YbBr2 (Pnnm): calculated and measured properties

Volume. Calculations give 33.64 Å³/atom with MS-PBEl, 32.4 Å³/atom with SOGGA11-X, 31.59 Å³/atom with DFT-r2SCAN, 32.61 Å³/atom with DFT-HSE06, 31.09 Å³/atom with r²SCAN+D4, 30.39 Å³/atom with SCAN+rVV10, 30.68 Å³/atom with DFT-PBEsol and 31.73 Å³/atom with r²SCAN+rVV10. In the lab it is 33.46 Å³/atom (diffraction).